Simulation summary

Crystal	Symmetry	Case	Theory	Remark	Computed minimum direct band gap [eV]	expt.
chalcostibite-type CuSbSe2	-	+3% biaxial strain in the (001) plane	DFT (PBE)	-	0.352	-
ScGa2In3N6	C2/m	-	DFT (LDA)	-	1.503	-
ferroelectric orthorhombic HfO2	-	+1.5% biaxial strain in the (001) plane	HSE06@PBE	-	6.572	unstrained HfO2 (phase not stated): smallest direct gap 5.9 eV
CdPb3O4	-	sheet, +2.4% biaxial strain in its plane	rev-vdW-DF2	-	1.505	-
Sn3GeO4	C2/m	at 6 GPa	PBE0@PBE	-	3.076	-
MgCdSeTe	Pmm2	on the lattice of MgZnSeTe	hybrid DFT (HSE06)	-	2.367	-
In3GaAs4	R3m	+1.6% biaxial strain in the (0001) plane, other dimensions held	hybrid DFT (HSE06)	-	0.239	unstrained In0.75Ga0.25As (alloy, F-43m): band gap 0.57 eV (12 K, band-to-band photoluminescence peak)
Na3Li3Bi2	P3m1	-	WC	doubtful: the gap is so narrow that the bands may be crossed or inverted	0.075	-
ZrSiO4	Cmc21	-	DFT (PBEsol)	-	5.024	-
β-Si3N4	-	-1% biaxial strain in the (0001) plane	HSE06@PBE	-	5.884	unstrained Si3N4 (c (cubic), Fd-3m): band gap 4.8 eV
Ag2SnBr6	Fm-3m	on the lattice of K2SnBr6	DFT (LDA)	-	0.360	-
Y2TaNbO8	P2	-	LAK	-	4.375	-